Simulation summary

Calculations on W3MoSe4Te4 (space group Pmm2) (-3% uniaxial strain along [001], other dimensions held) with DFT-HSE06 yield a calculated smallest direct gap of 1.323 eV.
With DFT (LDA), we obtain for Ni3Sn2Bi2 (space group C2/m) (-1.5% biaxial strain in the (001) plane) a calculated band gap of 0.00 eV.
Experiment gives GeO2 (rutile structure, P42/mnm) at ambient pressure a C33 of 599.4 GPa (298 K) and a C44 of 161.5 GPa (298 K). Calculations on rutile GeO2 (space group P42/mnm) (at 5 GPa) with DFT-r2SCAN yield an elastic constant C33 of 614.6 GPa and an elastic constant C44 of 166.9 GPa.
Calculations on rhombohedral ordered Cd0.2Zn0.8S (space group R3m) with Stillinger-Weber (force field) (remark: without LO-TO splitting) yield a highest zone-center phonon frequency of 463 cm-1.
With DFT-PBE, we obtain for tetragonal ordered MgS0.5Se0.5 (space group P4/mmm) (remark: without LO-TO splitting) a highest zone-center phonon frequency of 269 cm-1.
With GLLB-SC, we obtain for NbS2Cl2 (space group C2/m) (-2.4% uniaxial strain along [100]) a mean electron effective mass of 2.37 m_e.
Calculations on rhombohedral Ru2FeNiSi8 (space group R3m) with DFT-PBE yield a density of states within about 0.4 eV of the Fermi level of 0.460 states/eV per atom.
With DFT-PBEsol, we obtain for trigonal Ga3AlP2Sb2 (space group P3m1) a volume of 24.2 Å³/atom.
Calculations on rhombohedral lanthanum ferrite (space group R-3c) (no spin) with WC (remark: doubtful: it includes the strain energy of another functional's geometry) yield an energy relative to the ferromagnetic start of 326.3 meV per Fe atom.
Calculations on MgSiPAs (space group R3m) (-1.5% biaxial strain in the (0001) plane) with PET-MAD-S 1.6 (machine-learned potential) yield a volume of 22.1 Å³/atom.
With r2SCAN+rVV10, we obtain for tetragonal SnMgO2 (space group P4mm) a formation energy of -1.93 eV/atom.
Calculations on orthorhombic scandium tantalate (space group Cmmm) (-2% biaxial strain in the (100) plane) with DFT-PBEsol yield a longest distance from Ta to its first shell of neighbours of 1.989 Å and a strain normal to the (100) plane of 0.739 %.
With DFT-PBE, we obtain for rhombohedral BaAu4Bi2 (space group R-3m) (-1% biaxial strain in the (0001) plane) a strain normal to the (0001) plane of 1.341 %.
Calculations on tetragonal ScGaAl2N4 (space group P-42m) (+0.8% biaxial strain in the (001) plane) with B3LYP yield a calculated smallest direct gap of 5.147 eV.
With PBE+D3(BJ), we obtain for monoclinic SiGeN2O (space group Cc) (+2% uniaxial strain along [100]) (remark: doubtful) a hole mass (harmonic mean over directions) of 3.621 m_e.
In the lab, GeTe (Fm-3m) shows a volume of 27.16 Å³/atom (diffraction). With RPBE, we obtain for rhombohedral germanium telluride a volume of 29.6 Å³/atom.